CdPbS2 (R3m, #160), under 6 GPa by GGA-PBE -> volumetric change -11.71 %
2H-WSe2 (P63/mmc), -0.75% biaxial strain in the (0001) plane by PBE0 -> computed band gap Eg 2.18 eV; vs experiment: unstrained WSe2 (P63/mmc): band gap = 1.23 eV
CdCaAsBr (P-6m2, #187), using the CaCdAsCl cell parameters by GGA-PBE -> bulk modulus K 46 GPa
P5Br2 (R-3m) by PBE+D3(BJ) -> mean atomic volume 19.0 Å3/atom
Pt (Fm-3m), +2.4% biaxial strain in the (111) plane by LDA -> mean atomic volume 15.2 Å3/atom; vs experiment: unstrained Pt (Fm-3m): volume = 15.09 Å³/atom (diffraction)
CaC6 (Pm-3m, #221) by GGA-PBEsol -> mean density of states in a window of roughly ±0.2 eV centred on EF 0.551 states/eV per atom
Al2Ga2N3As (Pm, #6), [100] axis strained by +2%, remaining dimensions unchanged by PET-OMAD-S (machine-learned potential) -> elastic strain energy 4.198 meV per atom, uniaxial tensile stress (negative in compression) 4.888 GPa
HgCd3Se2Te2 (Pmm2, #25), -3% biaxial strain in (001), no Poisson relaxation by MACE-MPA-0 (machine-learned potential) -> elastic strain energy 15.88 meV per atom, mean in-plane normal stress in the tension-positive convention -2.693 GPa
GeZnO2 (P3m1, #156) by GGA-PBEsol -> minimum optical phonon frequency ω_min at the Γ point (imaginary modes negative) -37.48 1/cm
PtAgRhAl (Pmmm) by PET-OMat-S (machine-learned potential) -> bulk modulus K 174 GPa
NbMoW2Se8 (P3m1, #156), under 4 GPa by PBE+D3(BJ) -> lattice constant a 3.267 Å, cell parameter along the c axis 24.46 Å, crystallographic density Dx 8.724 g/cm3, average distance from each atom to its closest neighbor 2.529 Å, ⟨dNN⟩ (Nb site, 6-fold coordination) 2.553 Å
SrCaAsBr (P4/mmm) by LDA -> formation energy per atom -1.67 eV per atom
CuPt-ordered In0.5Ga0.5P (R3m, #160), +1.5% biaxial strain in (0001), no Poisson relaxation by MACE-MPA-0+D3(BJ) (machine-learned potential) -> elastic strain energy 5.505 meV per atom, mean in-plane normal stress in the tension-positive convention 2.457 GPa
TaRuO4 (Cmmm, #65) by r²SCAN -> mean density of states in a window of roughly ±0.2 eV centred on EF 0.334 states/eV per atom, spin polarization ratio near the Fermi energy -74.14 %, largest atomic spin magnetic moment 0.883 Bohr magnetons
NiIr3Si8 (Pmmm, #47) by GGA-PBE -> crystallographic density Dx 7.913 g/cm3, average distance from each atom to its closest neighbor 2.414 Å, lattice constant a 3.987 Å, b 5.684 Å, cell parameter along the c axis 7.963 Å, ⟨dNN⟩ (Ir site, 8-fold coordination) 2.470 Å
BiGe2InTe5 (P3m1, #156) by r²SCAN -> computed band gap Eg 0.27 eV
GeTiO4 (P63mc, #186), using the GeSiO4 cell parameters by r²SCAN -> average distance from each atom to its closest neighbor 1.638 Å, ⟨dNN⟩ (Ti site, 4-fold coordination) 1.686 Å
LiAgF4 (P21/c), +1.5% uniaxial strain along [100] by PET-MAD-S 1.6+D3(BJ) (machine-learned potential) -> elastic strain energy 0.755 meV per atom, uniaxial tensile stress (negative in compression) 1.285 GPa
ZnCu2GeTe4 (I-42m, #121), -0.5% (001) biaxial strain by GGA-PBEsol -> mean atomic volume 26.4 Å3/atom
ordered PbS0.5Se0.5 (P4/mmm, #123) by PET-OMAD-S (machine-learned potential) -> mean atomic volume 27.1 Å3/atom
8H-ZnS, +0.5% (10-10) biaxial strain by PET-MAD-S 1.6 (machine-learned potential) -> elastic strain energy 0.455 meV per atom, mean in-plane normal stress in the tension-positive convention 0.704 GPa
FePI (Pmn21, #31) by MACE-MPA-0 (machine-learned potential) (remark: doubtful: it relaxed to a cell whose proportions differ from the given one's by over 8%) -> minimum optical phonon frequency ω_min at the Γ point (imaginary modes negative) 63.90 1/cm
GeSi7 (Amm2), -0.5% uniaxial strain along [001] by CHGNet 0.3.0 (machine-learned potential) -> mean atomic volume 20.8 Å3/atom
Ga3ScO6 (Cm, #8) by HSE06 -> computed lowest direct band-gap energy E_dir 4.626 eV